How well do first-principles methods describe C4H6EuN3O7 (P3221)?

Volume. Experiment gives 10.13 Å³/atom (293 K, diffraction). Calculations give 10.15 Å³/atom with r2SCAN+rVV10.